Simulation summary

Within PBEsol+D3(BJ), ZnGeN2 (P-6m2, hexagonal) (on the lattice of ZnSiN2) is found to have a density of states within about 0.2 eV of the Fermi energy of 0.262 states/eV per atom and an average electron speed at the Fermi level of 4.691 10⁵ m/s.

Li2FeTe2 (P-4m2, tetragonal) was studied in WC (remark: not the ground state), where its magnetic moment per atom equals 0.80 Bohr magnetons per atom.

Within GGA-PBEsol, SiO2 (P6422, hexagonal) (-1.6% biaxial strain in the (0001) plane) is found to have a strain energy E_s of 3.348 meV/atom and an average in-plane normal stress (+ tensile, − compressive) of -2.237 GPa.

Fe2AsBr (P-6m2) (spins ferromagnetic) was studied in LDA, where its density of states within about 0.4 eV of the Fermi energy equals 1.051 states/eV per atom, its spin polarization near the Fermi level equals -53.17 % and its maximum local spin moment equals 1.738 μB.

MgZn5O6 (Cm) (-3% uniaxial strain along [100]) was studied in MACE-MPA-0 (machine-learned potential), where its strain energy E_s equals 3.948 meV/atom and its tension-positive uniaxial stress equals -3.351 GPa.

LiFe6Ga4 (R-3m) was studied in GGA-PBE, where its density of states within about 0.4 eV of the Fermi energy equals 0.553 states/eV per atom, its spin polarization near the Fermi level equals -36.19 % and its maximum local spin moment equals 2.112 μB.

As measured, AlN (P63mc) has a volume of 10.43 Å³/atom (diffraction). AlN (P-6m2) was studied in LDA, where its V/N equals 11.2 A^3/atom.

Within GGA-PBEsol, Ga3InAlN5 (Cm) is found to have a V/N of 9.9 A^3/atom.